Relaxed structures from a DFT study of interstitial Pd in ZrSiO4 (I41/amd)

They can include metastable forms and reference structures, such as a clean host or a free molecule. Learned potentials proposed many of the starting structures, and made any amorphous part.

A periodic cell (O64PdSi16Zr16, charge -1, net moment 1 μB), relaxed in HSE06 with forces of up to 0.14 eV/Å left:
97
Lattice="6.6226 -6.6226 5.988 6.6226 6.6226 5.988 -6.6226 -6.6226 5.988" pbc="T T T"
O 1.201 -1.998 2.745
O -1.224 -1.645 2.68
Zr 3.341 1.68 3.749
Si -0.007 -1.708 3.757
O 3.354 -2.871 4.19
O 3.276 -0.418 4.159
O 0.037 -0.442 4.785
O -0.084 -2.874 4.885
Zr -0.002 -4.958 5.246
Si 3.307 -1.633 5.234
O -2.079 -4.908 5.621
O 4.489 -4.91 5.609
O -4.476 -4.787 5.588
O 2.076 -4.954 5.666
O 4.519 1.643 5.656
O 2.091 1.662 5.673
O 2.091 -1.656 6.312
O 4.525 -1.61 6.312
Si -3.27 -4.877 6.719
Si 3.307 -4.949 6.722
Zr -0.006 -1.643 6.74
Zr 6.627 -1.627 6.724
Si 3.308 1.659 6.739
Zr 6.589 4.898 6.737
O 6.247 -6.038 7.117
O 6.585 2.813 7.124
O 0.004 -6.161 7.166
O -0.011 -3.731 7.181
O 6.632 -3.675 7.157
O 6.643 0.422 7.166
Pd -4.961 -6.532 7.482
O 3.308 -6.161 7.802
O -3.322 -3.676 7.811
O 3.323 -3.731 7.786
O 3.31 0.446 7.819
O 3.316 2.881 7.807
O -2.929 -6.038 7.854
Zr -3.275 -8.349 8.229
Zr 3.322 -8.261 8.225
Si 0.004 -4.948 8.246
Si 6.58 -4.875 8.249
Zr 3.316 -1.643 8.229
Si 6.626 1.64 8.235
O -1.171 -8.258 8.643
O 1.247 -8.264 8.662
O 1.221 -1.657 8.656
O -1.214 -1.611 8.657
O 5.41 -1.622 8.652
O 7.841 -1.638 8.67
O 1.236 -4.953 9.301
O 5.389 -4.906 9.347
O 5.408 1.651 9.301
O 7.835 1.654 9.317
O -1.177 -4.908 9.36
O 7.786 -4.79 9.378
Si 0.024 -8.261 9.725
Zr 3.311 -4.958 9.723
Si 0.004 -1.632 9.735
Si 6.618 -1.634 9.737
Zr 3.313 1.679 9.726
Zr 9.928 1.672 9.727
O 3.343 -9.457 10.125
O 3.318 -7.036 10.148
O 3.397 -2.874 10.082
O 9.941 -2.855 10.16
O 3.273 -0.442 10.184
O 9.92 -0.42 10.159
O -0.007 -9.477 10.796
O 0.014 -7.042 10.797
O -0.043 -2.871 10.779
O 6.592 -2.834 10.83
O 0.036 -0.417 10.809
O 6.616 -0.414 10.808
Zr -0.028 -11.564 11.216
Si 3.317 -8.256 11.219
Zr 0.007 -4.95 11.228
Zr 6.621 -4.944 11.231
Si 3.318 -1.709 11.211
Si 9.91 -1.639 11.231
O 2.099 -4.97 11.639
O 4.526 -4.972 11.655
O 2.111 -2.004 12.222
O 2.093 -8.26 12.285
O 4.525 -8.245 12.304
O 4.536 -1.645 12.288
O 8.688 -1.641 12.295
O 11.106 -1.634 12.314
Si 3.308 -4.983 12.721
Zr 6.612 -1.638 12.732
O 6.624 -6.177 13.137
O 6.618 -3.742 13.148
O 3.291 -6.202 13.79
O 3.349 -3.81 13.832
Zr 3.308 -8.251 14.23
Si 6.626 -4.963 14.216
O 5.415 -4.979 15.3
O 7.844 -4.96 15.282

A periodic cell (O64PdSi16Zr16, charge -2), relaxed in HSE06 with forces of up to 0.15 eV/Å left:
97
Lattice="6.6226 -6.6226 5.988 6.6226 6.6226 5.988 -6.6226 -6.6226 5.988" pbc="T T T"
O 1.241 -1.885 2.691
O -1.222 -1.683 2.671
Si 0.02 -1.71 3.73
Zr 3.258 1.676 3.75
O 3.241 -2.808 4.094
O 3.272 -0.417 4.153
O 0 -2.906 4.84
O 0.052 -0.486 4.796
Si 3.303 -1.646 5.222
Zr 0.15 -4.994 5.279
O 4.473 -4.521 5.373
O -4.362 -4.805 5.604
O 2.239 -5.088 5.707
O -1.953 -4.937 5.661
O 2.114 1.644 5.681
O 4.533 1.643 5.664
O 2.111 -1.696 6.326
O 4.533 -1.644 6.28
Si -3.17 -4.89 6.713
Zr 0.013 -1.675 6.723
Zr 6.632 -1.709 6.739
Zr 6.471 4.862 6.703
Si 3.634 -5.065 6.752
Si 3.328 1.632 6.753
O 5.232 -5.732 7.046
O 6.627 2.798 7.141
Pd -5.333 -6.469 7.153
O 0.021 -6.213 7.195
O 0.074 -3.773 7.175
O 6.6 -3.689 7.216
O 6.657 0.391 7.162
O -3.135 -6.139 7.793
O 3.434 -3.798 7.822
O -3.246 -3.719 7.827
O 3.337 0.4 7.808
O 3.315 2.85 7.823
O 3.079 -6.214 7.894
Si 6.492 -5.086 8.147
Zr -3.312 -8.327 8.233
Zr 3.327 -1.711 8.223
Si 6.641 1.603 8.241
Zr 3.275 -8.252 8.26
Si 0.015 -4.984 8.256
O -1.211 -1.692 8.615
O -1.226 -8.325 8.678
O 1.203 -8.323 8.659
O 1.225 -1.672 8.684
O 7.851 -1.652 8.689
O 5.405 -1.636 8.661
O -1.217 -4.969 9.314
O 5.427 1.622 9.297
O 7.858 1.634 9.322
O 5.415 -4.998 9.412
O 1.202 -4.947 9.357
O 7.799 -4.826 9.39
Si 0 -8.312 9.742
Zr 3.316 -4.994 9.721
Si -0.025 -1.675 9.723
Si 6.617 -1.658 9.741
Zr 3.342 1.657 9.732
Zr 9.961 1.688 9.72
O 3.345 -9.478 10.128
O 3.344 -2.89 10.129
O 3.296 -7.069 10.188
O 9.92 -2.869 10.155
O 3.317 -0.451 10.178
O 9.969 -0.444 10.158
O 0.056 -9.504 10.822
O 0.003 -7.075 10.788
O -0.055 -2.908 10.783
O 6.572 -2.852 10.835
O -0.139 -0.478 10.802
O 6.628 -0.439 10.816
Si 3.32 -8.297 11.237
Zr 0 -5.002 11.222
Zr 6.644 -4.972 11.192
Si 3.33 -1.692 11.216
Si 9.872 -1.659 11.223
Zr -0.099 -11.607 11.312
O 2.099 -4.965 11.654
O 4.54 -4.995 11.667
O 2.112 -8.303 12.319
O 4.546 -8.293 12.293
O 2.111 -1.793 12.28
O 4.532 -1.672 12.308
O 8.654 -1.673 12.281
O 11.047 -1.706 12.332
Si 3.321 -4.991 12.718
Zr 6.607 -1.687 12.738
O 6.684 -6.227 13.119
O 6.654 -3.779 13.149
O 3.291 -6.217 13.774
O 3.343 -3.774 13.794
Zr 3.314 -8.267 14.227
Si 6.667 -5.017 14.211
O 5.406 -5.054 15.205
O 7.869 -5.022 15.295

A periodic cell (O64PdSi16Zr16, charge -3, net moment 1 μB), relaxed in HSE06 with forces of up to 0.12 eV/Å left:
97
Lattice="6.6226 -6.6226 5.988 6.6226 6.6226 5.988 -6.6226 -6.6226 5.988" pbc="T T T"
O -1.228 -1.658 2.69
O 1.221 -1.819 2.758
Zr 3.374 1.643 3.635
Si -0.023 -1.689 3.769
O 3.365 -2.899 4.191
O 3.411 -0.463 4.153
O -0.017 -0.443 4.808
O -0.06 -2.884 4.863
Si 3.32 -1.658 5.235
Zr -0.024 -4.988 5.257
O -2.124 -5.001 5.56
O 2.087 -4.939 5.623
O 4.503 -4.95 5.646
O -4.504 -4.781 5.569
O 2.053 1.615 5.671
O 4.527 1.562 5.774
O 2.072 -1.662 6.28
O 4.505 -1.66 6.347
Si 3.282 -4.971 6.713
Zr 6.61 -1.624 6.721
Zr 6.654 4.948 6.749
Si -3.212 -5.091 6.821
Zr -0.029 -1.702 6.753
Si 3.259 1.616 6.751
O 0.207 -6.201 7.088
O 6.375 -6.058 7.177
O -0.151 -3.788 7.157
O 6.547 -3.666 7.16
O 6.643 0.395 7.198
O 6.622 2.819 7.165
O -3.31 -3.682 7.748
Pd -4.664 -6.481 7.754
O 3.268 -6.189 7.785
O 3.23 -3.755 7.783
O 3.231 0.409 7.848
O 3.273 2.854 7.811
O -1.954 -5.722 7.923
Zr -3.202 -8.383 8.235
Zr 3.337 -8.296 8.207
Si -0.348 -5.053 8.228
Zr 3.291 -1.663 8.247
Si 6.614 1.63 8.245
Si 6.462 -4.849 8.264
O -1.133 -8.31 8.627
O 1.193 -1.689 8.631
O 7.817 -1.671 8.644
O 1.271 -8.288 8.679
O -1.23 -1.629 8.689
O 5.38 -1.64 8.666
O 1.06 -5.063 9.26
O 5.255 -4.901 9.329
O 5.388 1.631 9.294
O 7.825 1.652 9.325
O 7.659 -4.794 9.374
O -1.187 -4.525 9.605
Si 0.046 -8.267 9.732
Zr 3.144 -4.984 9.69
Si 6.607 -1.66 9.722
Si 0.007 -1.627 9.746
Zr 9.925 1.63 9.74
Zr 3.275 1.659 9.771
O 3.363 -9.465 10.12
O 3.303 -7.05 10.141
O 3.353 -2.9 10.094
O 9.868 -2.866 10.138
O 3.231 -0.49 10.189
O 9.905 -0.44 10.164
O -0.01 -9.479 10.799
O -0.042 -7.05 10.797
O 6.58 -2.844 10.828
O 0.056 -0.377 10.78
O 6.635 -0.433 10.771
O 0.074 -2.796 10.852
Zr 0.041 -11.564 11.233
Si 3.309 -8.272 11.213
Zr 6.579 -4.953 11.23
Si 3.309 -1.733 11.24
Si 9.915 -1.671 11.221
Zr -0.04 -4.901 11.252
O 2.073 -5.002 11.628
O 4.5 -4.989 11.673
O 2.073 -8.267 12.261
O 4.516 -8.248 12.299
O 2.159 -2.072 12.288
O 4.562 -1.656 12.285
O 8.699 -1.692 12.294
O 11.111 -1.645 12.296
Si 3.279 -5.016 12.721
Zr 6.648 -1.618 12.708
O 6.601 -3.763 13.138
O 6.588 -6.212 13.156
O 3.259 -6.236 13.79
O 3.32 -3.844 13.844
Zr 3.289 -8.326 14.222
Si 6.596 -4.979 14.21
O 5.394 -4.976 15.299
O 7.815 -4.951 15.27

A periodic cell (O64PdSi16Zr16, charge -4), relaxed in HSE06:
97
Lattice="6.6226 -6.6226 5.988 6.6226 6.6226 5.988 -6.6226 -6.6226 5.988" pbc="T T T"
Pd 1.653 0.224 1.502
O 1.226 -1.83 2.683
O -1.209 -1.642 2.67
Zr 3.264 1.675 3.629
Si 0.017 -1.688 3.744
O 3.262 -2.795 4.099
O 3.338 -0.405 4.134
O -0.003 -2.889 4.845
O 0.042 -0.47 4.807
Si 3.309 -1.627 5.214
Zr 0.108 -4.993 5.301
O 4.538 -4.541 5.38
O -4.386 -4.687 5.519
O -2.044 -5.002 5.574
O 2.276 -5.046 5.684
O 2.095 1.624 5.673
O 4.553 1.591 5.775
O 2.1 -1.687 6.305
O 4.522 -1.634 6.294
Si 3.676 -5.067 6.725
Zr -0.006 -1.695 6.743
Zr 6.63 -1.666 6.731
Zr 6.555 4.957 6.741
Si -3.202 -5.054 6.792
Si 3.292 1.618 6.758
O 5.345 -5.784 7.039
O 0.178 -6.221 7.116
O -0.129 -3.804 7.166
O 6.594 -3.672 7.204
O 6.685 0.415 7.188
O 6.63 2.857 7.166
O 3.44 -3.804 7.802
O -3.284 -3.674 7.764
O 3.273 0.39 7.826
O 3.284 2.854 7.821
O 3.133 -6.22 7.851
O -2.035 -5.786 7.93
Zr -3.24 -8.288 8.226
Zr 3.303 -8.263 8.239
Si -0.366 -5.067 8.242
Si 6.511 -5.051 8.176
Zr 3.317 -1.695 8.224
Si 6.646 1.644 8.245
O -1.161 -8.335 8.653
O 1.249 -8.308 8.675
O 1.211 -1.687 8.662
O -1.209 -1.633 8.675
O 5.393 -1.624 8.656
O 7.834 -1.648 8.668
O 1.034 -5.046 9.283
O 5.422 1.643 9.285
O 7.853 1.675 9.338
O 5.354 -4.999 9.394
O 7.697 -4.686 9.449
O -1.226 -4.539 9.587
Si 0.037 -8.286 9.743
Zr 3.202 -4.995 9.669
Si 6.609 -1.648 9.727
Zr 9.968 1.701 9.728
Si 0.003 -1.626 9.754
Zr 3.328 1.678 9.765
O 3.406 -9.432 10.105
O 3.316 -2.889 10.122
O 9.869 -2.852 10.132
O 3.29 -7.043 10.177
O 3.269 -0.472 10.16
O 9.976 -0.433 10.165
O 0.065 -9.475 10.824
O -0.042 -7.055 10.791
O -0.025 -0.405 10.836
O 6.647 -0.42 10.779
O 0.051 -2.794 10.869
O 6.529 -2.808 10.851
Si 3.326 -8.271 11.229
Zr -0.032 -4.921 11.226
Zr 6.606 -4.945 11.193
Si 3.295 -1.689 11.224
Si 9.899 -1.663 11.214
Zr 0.049 -11.57 11.341
O 2.081 -4.949 11.617
O 4.512 -4.98 11.672
O 2.1 -8.27 12.287
O 4.542 -8.248 12.3
O 2.087 -1.833 12.284
O 8.687 -1.685 12.283
O 11.097 -1.712 12.303
O 4.521 -1.642 12.296
Si 3.288 -4.98 12.711
Zr 6.631 -1.641 12.718
O 6.663 -6.233 13.129
O 6.652 -3.768 13.134
O 3.247 -6.209 13.767
O 3.303 -3.766 13.79
Zr 3.306 -8.29 14.223
Si 6.643 -5.004 14.197
O 5.38 -5.031 15.176
O 7.84 -4.998 15.282

A periodic cell (O64PdSi16Zr16, charge +4), relaxed in DD-RSH-CAM with forces of up to 0.13 eV/Å left:
97
Lattice="6.6226 -6.6226 5.988 6.6226 6.6226 5.988 -6.6226 -6.6226 5.988" pbc="T T T"
O -1.182 -1.699 2.637
O 1.276 -1.418 2.662
Si -0.013 -1.576 3.746
Zr 3.455 1.71 3.81
O 3.367 -0.449 4.138
O 3.353 -2.87 4.194
O 0.086 -2.814 4.766
O -0.027 -0.365 4.806
Zr 0.035 -4.941 5.207
Si 3.325 -1.627 5.258
O 4.478 -4.99 5.649
O -2.109 -4.863 5.55
O 2.098 1.661 5.564
O 2.086 -4.964 5.671
O 4.531 1.695 5.652
O -4.603 -5.128 6.129
O 2.107 -1.626 6.315
O 4.529 -1.627 6.328
Zr 6.391 4.794 6.62
Zr 0.007 -1.646 6.742
Si 3.278 1.673 6.685
Si 3.284 -4.954 6.756
Si -3.098 -4.855 6.761
Zr 6.62 -1.623 6.752
O -0.035 -6.157 7.135
O -0.004 -3.746 7.136
O 6.428 -3.748 7.087
O 6.638 0.448 7.138
O 6.677 2.855 7.136
O 6.383 -6.215 7.202
Pd -4.966 -6.47 7.484
O -3.072 -6.215 7.766
O 3.346 -6.157 7.833
O 3.316 -3.746 7.832
O 3.292 0.476 7.771
O 3.283 2.88 7.765
O -3.116 -3.748 7.881
Si 0.028 -4.953 8.211
Si 6.41 -4.855 8.207
Zr 3.304 -1.645 8.227
Si 6.653 1.641 8.213
Zr -3.079 -8.452 8.348
Zr 3.283 -8.245 8.257
O 1.247 -8.238 8.647
O 7.814 -1.69 8.639
O -1.218 -1.627 8.641
O -1.13 -8.306 8.675
O 5.395 -1.663 8.671
O 1.205 -1.627 8.653
O 7.914 -5.129 8.839
O -1.166 -4.99 9.319
O 1.225 -4.964 9.297
O 5.433 1.68 9.256
O 7.839 1.652 9.309
O 5.42 -4.863 9.418
Zr 3.391 1.682 9.579
Si 0.084 -8.274 9.75
Si 6.615 -1.662 9.732
Si -0.013 -1.627 9.71
Zr 3.275 -4.942 9.762
Zr 9.896 1.611 9.751
O 3.268 -9.506 10.148
O 9.901 -0.448 10.142
O 3.331 -7.067 10.153
O 9.883 -2.866 10.152
O 3.225 -2.815 10.202
O 3.339 -0.364 10.162
O 0.051 -9.489 10.804
O 0.033 -7.071 10.814
O -0.042 -2.87 10.774
O 6.667 -2.883 10.808
O -0.056 -0.448 10.83
O 6.604 -0.445 10.803
Zr -0.143 -11.535 11.157
Si 3.319 -8.285 11.224
Zr 0.039 -5.012 11.205
Si 9.85 -1.651 11.206
Si 3.325 -1.576 11.221
Zr 6.544 -4.94 11.377
O 2.095 -4.971 11.648
O 4.502 -4.943 11.7
O 2.121 -8.313 12.317
O 4.539 -8.285 12.284
O 4.493 -1.699 12.331
O 11.064 -1.683 12.281
O 8.687 -1.615 12.309
O 2.036 -1.419 12.306
Si 3.281 -4.982 12.742
Zr 6.65 -1.622 12.699
O 6.642 -6.147 13.185
O 6.652 -3.742 13.19
O 3.296 -6.175 13.818
O 3.258 -3.768 13.819
Zr 3.315 -8.247 14.204
Si 6.656 -4.949 14.27
O 5.404 -4.928 15.303
O 7.837 -4.961 15.391

A periodic cell (O64PdSi16Zr16, charge +3, net moment 1 μB), relaxed in DD-RSH-CAM:
97
Lattice="6.6226 -6.6226 5.988 6.6226 6.6226 5.988 -6.6226 -6.6226 5.988" pbc="T T T"
Pd 1.668 0.195 1.509
O -1.211 -1.723 2.663
O 1.228 -1.605 2.673
Si -0.016 -1.642 3.756
Zr 3.425 1.7 3.799
O 3.332 -0.457 4.128
O 3.35 -2.879 4.192
O 0.039 -2.853 4.816
O -0.019 -0.408 4.799
Zr 0.038 -4.964 5.223
Si 3.314 -1.637 5.252
O -2.052 -4.861 5.574
O 2.093 1.649 5.592
O 2.101 -4.974 5.674
O 4.498 -4.99 5.657
O 4.515 1.669 5.662
O -4.527 -5.002 5.894
O 2.1 -1.642 6.316
O 4.52 -1.626 6.324
Si -3.126 -4.829 6.719
Zr 6.617 -1.638 6.749
Si 3.276 1.657 6.713
Zr 6.44 4.798 6.68
Si 3.3 -4.965 6.758
Zr 0.001 -1.669 6.752
O 6.465 -3.751 7.102
O 6.633 0.429 7.149
O 6.645 2.828 7.145
O -0.019 -6.176 7.153
O 6.38 -6.206 7.224
O 0.006 -3.759 7.164
O -3.06 -6.176 7.745
O 3.338 -6.169 7.836
O 3.316 -3.755 7.831
O 3.282 0.459 7.798
O 3.278 2.863 7.794
O -3.16 -3.737 7.866
Si 0.019 -4.971 8.228
Si 6.425 -4.858 8.229
Zr 3.303 -1.653 8.236
Si 6.635 1.62 8.23
Zr -3.143 -8.446 8.321
Zr 3.284 -8.266 8.263
O 7.818 -1.691 8.649
O -1.16 -8.311 8.672
O 1.229 -8.261 8.653
O 5.399 -1.679 8.672
O -1.215 -1.64 8.664
O 1.206 -1.639 8.668
O 7.893 -5.08 8.938
O -1.18 -4.988 9.33
O 1.215 -4.979 9.316
O 5.417 1.649 9.273
O 7.833 1.641 9.315
O 5.397 -4.871 9.414
Si 0.052 -8.282 9.745
Si 6.617 -1.679 9.737
Si -0.007 -1.64 9.735
Zr 3.354 1.667 9.652
Zr 3.27 -4.954 9.763
Zr 9.907 1.611 9.762
O 3.273 -9.502 10.16
O 3.317 -7.07 10.161
O 9.898 -2.875 10.166
O 3.237 -2.839 10.198
O 9.91 -0.457 10.16
O 3.344 -0.397 10.173
O 0.028 -9.494 10.804
O 0.017 -7.077 10.813
O -0.029 -2.877 10.803
O 6.665 -2.903 10.806
O -0.032 -0.456 10.849
O 6.608 -0.467 10.813
Zr -0.093 -11.548 11.169
Si 3.311 -8.283 11.235
Zr 0.022 -5.012 11.22
Si 9.874 -1.662 11.226
Si 3.322 -1.609 11.233
Zr 6.558 -4.972 11.344
O 2.091 -4.978 11.662
O 4.502 -4.971 11.699
O 2.109 -8.301 12.321
O 4.528 -8.283 12.301
O 4.505 -1.722 12.33
O 11.086 -1.692 12.3
O 8.697 -1.639 12.317
O 2.067 -1.477 12.326
Si 3.285 -4.997 12.747
Zr 6.643 -1.645 12.71
O 6.627 -6.169 13.172
O 6.634 -3.763 13.175
O 3.295 -6.186 13.828
O 3.274 -3.786 13.825
Zr 3.311 -8.257 14.221
Si 6.637 -4.968 14.254
O 5.405 -4.953 15.309
O 7.825 -4.973 15.359

A periodic cell (O64PdSi16Zr16, charge +2), relaxed in DD-RSH-CAM with forces of up to 0.24 eV/Å left:
97
Lattice="6.6226 -6.6226 5.988 6.6226 6.6226 5.988 -6.6226 -6.6226 5.988" pbc="T T T"
Pd 1.684 0.233 1.592
O 1.197 -1.86 2.69
O -1.222 -1.722 2.672
Si -0.01 -1.713 3.757
Zr 3.411 1.701 3.784
O 3.305 -0.459 4.125
O 3.36 -2.882 4.197
O 0.007 -0.443 4.771
O -0.019 -2.881 4.868
Zr 0.038 -4.979 5.235
Si 3.311 -1.64 5.249
O -4.443 -4.874 5.647
O -2.021 -4.869 5.6
O 2.09 1.649 5.604
O 2.113 -4.969 5.675
O 4.518 -4.978 5.662
O 4.507 1.658 5.659
O 2.097 -1.649 6.314
O 4.518 -1.616 6.321
Si -3.177 -4.827 6.678
Zr -0.003 -1.682 6.75
Zr 6.616 -1.642 6.738
Si 3.276 1.658 6.723
Zr 6.485 4.813 6.731
Si 3.316 -4.957 6.756
O 6.516 -3.753 7.104
O 6.61 2.806 7.135
O -0.006 -6.184 7.163
O 0.018 -3.761 7.185
O 6.632 0.419 7.157
O 6.372 -6.201 7.251
O 3.334 -6.162 7.833
O -3.028 -6.128 7.753
O -3.228 -3.724 7.834
O 3.319 -3.746 7.831
O 3.278 0.455 7.801
O 3.276 2.869 7.795
Si 0.018 -4.977 8.237
Si 6.431 -4.861 8.235
Zr 3.303 -1.641 8.238
Si 6.626 1.614 8.239
Zr -3.205 -8.427 8.313
Zr 3.292 -8.262 8.254
O 7.821 -1.683 8.649
O -1.181 -8.31 8.664
O 1.219 -8.268 8.653
O 5.401 -1.689 8.671
O -1.212 -1.646 8.676
O 1.204 -1.633 8.672
O 7.86 -5.042 9.036
O -1.182 -4.968 9.335
O 1.211 -4.983 9.327
O 5.417 1.641 9.29
O 7.834 1.636 9.315
O 5.378 -4.857 9.404
Si 0.029 -8.281 9.734
Si 6.62 -1.685 9.735
Si -0.002 -1.64 9.749
Zr 3.332 1.691 9.693
Zr 3.266 -4.946 9.761
Zr 9.919 1.623 9.768
O 3.309 -9.457 10.137
O 3.308 -7.045 10.164
O 9.912 -2.873 10.165
O 3.225 -2.834 10.206
O 9.918 -0.455 10.164
O 3.347 -0.403 10.168
O 0.014 -9.491 10.796
O 0.004 -7.075 10.806
O -0.005 -2.869 10.821
O 6.666 -2.908 10.801
O 6.609 -0.479 10.816
O -0.01 -0.447 10.853
Zr -0.042 -11.554 11.16
Si 3.312 -8.26 11.232
Zr 0.009 -5.003 11.229
Si 9.895 -1.662 11.232
Si 3.316 -1.602 11.242
Zr 6.575 -4.994 11.302
O 2.089 -4.97 11.672
O 4.505 -4.979 11.687
O 2.102 -8.282 12.308
O 4.52 -8.263 12.31
O 4.505 -1.718 12.328
O 11.105 -1.686 12.305
O 8.704 -1.643 12.313
O 2.085 -1.459 12.355
Si 3.295 -4.996 12.744
Zr 6.635 -1.658 12.717
O 6.612 -6.18 13.147
O 6.619 -3.773 13.151
O 3.297 -6.186 13.826
O 3.297 -3.788 13.823
Zr 3.31 -8.258 14.224
Si 6.619 -4.976 14.229
O 5.406 -4.97 15.303
O 7.816 -4.978 15.313

A periodic cell (O64PdSi16Zr16, charge +1, net moment 1 μB), relaxed in DD-RSH-CAM with forces of up to 0.13 eV/Å left:
97
Lattice="6.6226 -6.6226 5.988 6.6226 6.6226 5.988 -6.6226 -6.6226 5.988" pbc="T T T"
Pd 1.669 0.212 1.626
O 1.198 -1.839 2.689
O -1.219 -1.704 2.666
Si -0.014 -1.702 3.753
Zr 3.373 1.684 3.773
O 3.301 -0.458 4.128
O 3.352 -2.874 4.179
O 0 -0.448 4.779
O -0.023 -2.875 4.859
Zr 0.024 -4.97 5.232
Si 3.308 -1.644 5.241
O 4.499 -4.953 5.639
O -2.036 -4.867 5.603
O 2.104 1.646 5.633
O 2.102 -4.973 5.663
O -4.447 -4.913 5.66
O 4.511 1.649 5.659
O 2.096 -1.655 6.31
O 4.517 -1.626 6.314
Si 3.307 -4.963 6.742
Si -3.184 -4.873 6.707
Zr -0.003 -1.661 6.746
Zr 6.62 -1.638 6.735
Si 3.293 1.65 6.735
Zr 6.53 4.853 6.727
O 6.557 -3.723 7.13
O 6.596 2.823 7.134
O -0.006 -6.177 7.166
O 6.296 -6.128 7.209
O 0.006 -3.755 7.181
O 6.632 0.43 7.156
O 3.313 -6.17 7.819
O -2.95 -6.126 7.775
O -3.276 -3.733 7.836
O 3.306 -3.749 7.808
O 3.296 0.447 7.814
O 3.292 2.861 7.806
Zr 3.298 -8.273 8.25
Si 0.003 -4.968 8.24
Zr 3.307 -1.65 8.239
Si 6.623 1.631 8.235
Zr -3.218 -8.399 8.269
Si 6.454 -4.856 8.254
O -1.181 -8.316 8.66
O 1.222 -8.271 8.656
O 5.408 -1.668 8.664
O 7.827 -1.658 8.656
O -1.212 -1.64 8.675
O 1.207 -1.643 8.668
O 1.207 -4.979 9.32
O -1.184 -4.94 9.35
O 7.759 -4.931 9.254
O 5.415 1.644 9.291
O 7.836 1.653 9.304
O 5.338 -4.853 9.38
Si 0.026 -8.287 9.735
Si 6.62 -1.66 9.736
Si 0.001 -1.642 9.745
Zr 9.926 1.63 9.747
Zr 3.321 1.668 9.716
Zr 3.271 -4.959 9.757
O 3.309 -9.47 10.14
O 3.308 -7.057 10.161
O 3.279 -2.862 10.155
O 9.921 -2.872 10.162
O 9.925 -0.453 10.165
O 3.333 -0.436 10.18
O 0.013 -9.495 10.801
O 0.002 -7.074 10.801
O -0.017 -2.868 10.814
O 6.642 -2.868 10.816
O 6.617 -0.451 10.812
O 0.003 -0.452 10.853
Zr -0.039 -11.567 11.197
Si 3.31 -8.271 11.23
Zr 0.007 -4.99 11.227
Si 3.317 -1.661 11.232
Si 9.908 -1.663 11.232
Zr 6.603 -4.972 11.254
O 2.093 -4.967 11.671
O 4.516 -4.984 11.678
O 2.1 -8.281 12.305
O 4.517 -8.275 12.311
O 2.101 -1.667 12.319
O 4.525 -1.72 12.31
O 11.117 -1.689 12.305
O 8.711 -1.648 12.31
Si 3.309 -4.996 12.738
Zr 6.632 -1.659 12.717
O 6.623 -6.18 13.142
O 6.632 -3.767 13.151
O 3.296 -6.194 13.816
O 3.326 -3.795 13.826
Zr 3.309 -8.264 14.226
Si 6.628 -4.977 14.224
O 5.416 -4.976 15.304
O 7.822 -4.979 15.315

A periodic cell (O64PdSi16Zr16), relaxed in DD-RSH-CAM with forces of up to 0.14 eV/Å left:
97
Lattice="6.6226 -6.6226 5.988 6.6226 6.6226 5.988 -6.6226 -6.6226 5.988" pbc="T T T"
O 1.203 -1.859 2.694
O -1.21 -1.671 2.662
Si -0.009 -1.689 3.749
Zr 3.336 1.686 3.748
O 3.295 -0.441 4.136
O 3.342 -2.857 4.172
O 0.012 -0.446 4.785
O -0.029 -2.866 4.854
Zr 0.013 -4.957 5.239
Si 3.311 -1.634 5.235
O -2.053 -4.888 5.62
O 4.495 -4.923 5.624
O -4.436 -4.807 5.58
O 2.096 -4.957 5.657
O 4.511 1.65 5.651
O 2.102 1.655 5.66
O 2.1 -1.644 6.306
O 4.522 -1.621 6.307
Si 3.308 -4.951 6.728
Si -3.238 -4.875 6.707
Zr -0.003 -1.644 6.737
Zr 6.626 -1.636 6.734
Si 3.305 1.658 6.735
Zr 6.558 4.885 6.716
O 6.583 2.831 7.129
O 0.006 -6.162 7.169
O 6.251 -6.08 7.165
O 0.001 -3.74 7.175
O 6.612 -3.706 7.153
O 6.635 0.441 7.154
Pd -4.962 -6.499 7.471
O 3.306 -6.162 7.799
O -2.935 -6.074 7.808
O -3.299 -3.703 7.815
O 3.31 -3.739 7.793
O 3.31 0.451 7.814
O 3.308 2.871 7.806
Zr 3.313 -8.261 8.233
Si 0.005 -4.95 8.24
Zr 3.314 -1.646 8.231
Si 6.623 1.645 8.23
Zr -3.25 -8.36 8.252
Si 6.551 -4.878 8.261
O -1.183 -8.292 8.656
O 1.223 -8.267 8.655
O -1.21 -1.621 8.66
O 1.211 -1.645 8.662
O 5.414 -1.633 8.655
O 7.831 -1.64 8.664
O 1.217 -4.957 9.312
O -1.181 -4.923 9.345
O 5.366 -4.887 9.348
O 5.42 1.655 9.298
O 7.838 1.67 9.297
O 7.751 -4.816 9.385
Si 0.021 -8.274 9.73
Zr 3.301 -4.955 9.728
Si 0 -1.634 9.733
Si 6.619 -1.633 9.735
Zr 3.321 1.682 9.72
Zr 9.933 1.655 9.741
O 3.334 -9.443 10.121
O 3.341 -2.865 10.115
O 3.311 -7.042 10.151
O 9.93 -2.858 10.155
O 3.299 -0.444 10.184
O 9.927 -0.438 10.159
O 0.004 -9.48 10.801
O 0.007 -7.061 10.798
O -0.031 -2.858 10.797
O 6.601 -2.823 10.834
O 0.017 -0.441 10.832
O 6.622 -0.42 10.804
Zr -0.024 -11.561 11.221
Si 3.315 -8.255 11.221
Zr 0.001 -4.966 11.216
Zr 6.612 -4.942 11.234
Si 3.319 -1.689 11.22
Si 9.913 -1.652 11.226
O 2.097 -4.952 11.659
O 4.513 -4.967 11.659
O 2.103 -8.262 12.292
O 4.52 -8.255 12.301
O 2.107 -1.863 12.273
O 4.52 -1.669 12.307
O 11.117 -1.67 12.3
O 8.71 -1.644 12.301
Si 3.311 -4.977 12.727
Zr 6.623 -1.639 12.72
O 6.624 -6.171 13.142
O 6.626 -3.751 13.15
O 3.299 -6.18 13.802
O 3.351 -3.791 13.828
Zr 3.308 -8.257 14.224
Si 6.628 -4.965 14.22
O 5.423 -4.971 15.306
O 7.831 -4.966 15.296
